orthorhombic Cs₂NiSb₂ (#62) / HSE / computed electronic band gap 1.52 eV
rhombohedral CoMgMn₃Ni₃ (#166), double counting: fixed, kelvin: 600 / PBEsol+DMFT at 600 K with a fixed double counting, paramagnetic / DMFT bandgap Eg in the PM phase 0.0 eV / largest long-lived local moment along one axis in paramagnetic DMFT 3.5 μB / largest DMFT instantaneous local moment m_inst along the spin quantisation axis 3.69 μB
triclinic Ag₂Cu₂O₈Rb₃ (#2) / r²SCAN / calculated density 4.63 g/cm^3 / formation energy ΔEcp relative to the most competing phases 60 meV/atom / cohesive energy (E_coh) 3.34 eV/atom / total DOS at the Fermi energy 0.44 per eV per atom
orthorhombic BrCl₅Zr₂ (#38) / HSE / computed minimum vertical gap between the valence and conduction bands 1.18 eV
orthorhombic GeLi₄O₅ (#31) / r²SCAN / E_form -1.80 eV/atom
orthorhombic B₄OsW (#51) / r²SCAN / E_form -0.36 eV/atom
cubic Cl₃RbV (#221) / r²SCAN+U / E_form -1.88 eV/atom
tetragonal Gd₂Ir₃NiSi₄ (#115) / r²SCAN / compression modulus 172 GPa
tetragonal Al₂F₅NaO (#123) / r²SCAN / compression modulus 133 GPa
triclinic CdNi₂O₅ (#2) / r²SCAN+U / V/N 10.8 Å3/atom
monoclinic BeCa₂N₂ (#12) / a fit to the RPA's screening (on r²SCAN's bands) / inverse screening length 1.32 Å⁻¹
tetragonal As₂CuMn₂Ni (#115) / r²SCAN / maximum atomic magnetic moment μ_max 3.97 μB / μ_0M_s 1.12 T / Fermi-level spin polarization magnitude 100 % / energetic preference for ferromagnetism over the lowest-lying alternative ordering 110 meV per magnetic atom
monoclinic Co₂Gd₄Mg₃ (#10) / r²SCAN / V/N 24.8 Å3/atom
dolomite-type B₂MgO₆Sn / DD-r²SCANH with spin-orbit coupling / difference between the lowest direct and fundamental band gaps (E_dir − Eg) in DD-r2SCANH 0.09 eV
orthorhombic GaNi₄Si (#31) / GGA-PBEsol / calculated density 8.40 g/cm^3 / total DOS at the Fermi energy 0.34 per eV per atom
rhombohedral PbSb₂Te₅Tl₂ (#160) / r²SCAN+rVV10 / V/N 33.7 Å3/atom
monoclinic MnSbZn (#11) / r²SCAN / net magnetic moment μ 0.00 μB per atom
AgPdCrF6 (P42nm) / r²SCAN+U / computed electronic band gap 0.96 eV
tetragonal FeH₄NO₂ (#122) / r²SCAN / maximum atomic magnetic moment μ_max 3.53 μB / μ_0M_s 0.00 T / energetic preference for ferromagnetism over the lowest-lying alternative ordering -441 meV per magnetic atom
PbSb2O6-type strontium metaantimonate / r²SCAN / V/N 14.5 Å3/atom; vs experimental value: volume = 14.35 Å³/atom (294 K, diffraction)
brucite Mg(OH)2 (P-3m1) / r²SCAN+rVV10 / calculated density 2.47 g/cm^3 / formation energy ΔEcp relative to the most competing phases -21 meV/atom / cohesive energy (E_coh) 4.35 eV/atom; vs experimental value: density = 2.368 g/cm³ (brucite, X-ray density), cohesive energy = 2007 kJ/mol, or 4.16 eV per atom (standard enthalpy of atomisation)
monoclinic Sc₂Si₄V₃ (#14) / r²SCAN / E_form -0.78 eV/atom
monoclinic Be₂H₆Mg (#12) / r²SCANh / computed minimum vertical gap between the valence and conduction bands 6.02 eV / calculated density 0.91 g/cm^3 / formation energy ΔEcp relative to the most competing phases 34 meV/atom
tetragonal La₂MgO₄ (#87) / r²SCAN+U / V/N 17.1 Å3/atom